Calculated properties

1. InSb3Se3Te3 [Cm], sheet, 1 layer: MACE-MPA-0+D3(BJ) (machine-learned potential) formation enthalpy -0.2 eV atom⁻¹
2. orthorhombic Ni2CuSn [No. 40]: DFT-PBE (remark: doubtful: it includes the strain energy of another functional's geometry) formation enthalpy -0.1 eV atom⁻¹
3. monoclinic Sn2ZnO3 [No. 11], 2D sheet, 1 layer: PBE+D3 formation enthalpy -1.0 eV atom⁻¹
4. trigonal HfSn5C6 [No. 157]: DFT-PBE formation enthalpy 0.6 eV atom⁻¹
5. monoclinic Y2Sc3InN6 [No. 8]: PET-OMAD-S+D3(BJ) (machine-learned potential) formation enthalpy -1.7 eV atom⁻¹
6. hexagonal Zr3Au4Pb2 [No. 189]: DFT-PBEsol formation enthalpy -0.3 eV atom⁻¹
7. trigonal HfZrS4 [No. 164]: PBE+D3(BJ) formation enthalpy -1.7 eV atom⁻¹
8. tetragonal RuO2 [No. 136]: DFT-PBEsol formation enthalpy -1.1 eV atom⁻¹ [experiment: formation enthalpy = -313.5 kJ/mol (298.15 K, solid-electrolyte emf with measured heat capacities)]
9. monoclinic Mo2Te3S [No. 8], 2D sheet, 1 layer: DFT (r2SCAN) (remark: doubtful: it includes the strain energy of another functional's geometry) formation enthalpy -0.4 eV atom⁻¹
10. monoclinic Au3CuSn4 [No. 10]: PET-OMAD-S (machine-learned potential) formation enthalpy -0.2 eV atom⁻¹
11. orthorhombic Ti2V2Si3Ge [No. 42]: TPSS (remark: doubtful: it includes the strain energy of another functional's geometry) formation enthalpy -0.4 eV atom⁻¹
12. tetragonal InGa3Te4 [No. 121]: MACE-MPA-0 (machine-learned potential) formation enthalpy -0.3 eV atom⁻¹
13. VCr5Si2 [P-4m2]: SevenNet-0 (machine-learned potential) formation enthalpy -0.5 eV atom⁻¹
14. Ti2Cl3I3 [Pm]: PBE+D2 (remark: doubtful: it includes the strain energy of another functional's geometry) formation enthalpy -1.4 eV atom⁻¹
15. Sc2AsPO8 [I-4m2]: DFT (r2SCAN) formation enthalpy -2.9 eV atom⁻¹
16. Pb4Ga2NbVO12 [I4/mmm]: optB86b-vdW (remark: doubtful: it includes the strain energy of another functional's geometry) formation enthalpy -2.0 eV atom⁻¹
17. hexagonal SrCa7 [No. 187]: PET-OMAD-S (machine-learned potential) formation enthalpy 0.0 eV atom⁻¹
18. AlGa3As4 [Pm-3m]: SCAN formation enthalpy 0.0 eV atom⁻¹
19. monoclinic BaSr2CdGe4Si [No. 8]: PET-MAD-S 1.6 (machine-learned potential) formation enthalpy -0.5 eV atom⁻¹
20. Zr3C2 [R3m]: PET-OMat-S (machine-learned potential) formation enthalpy -0.8 eV atom⁻¹
21. GeSiO4 [C2221]: DFT-PBEsol formation enthalpy -2.2 eV atom⁻¹
22. rhombohedral MgCdSn2O6 [No. 146]: MACE-MPA-0 (machine-learned potential) formation enthalpy -1.9 eV atom⁻¹
23. D022 NbNi3: DFT-PBEsol formation enthalpy -0.3 eV atom⁻¹ [experiment: NbNi3 (δ): formation enthalpy = -130 kJ/mol]
24. LuAlB4 [Cmmm]: DFT-PBEsol formation enthalpy -0.5 eV atom⁻¹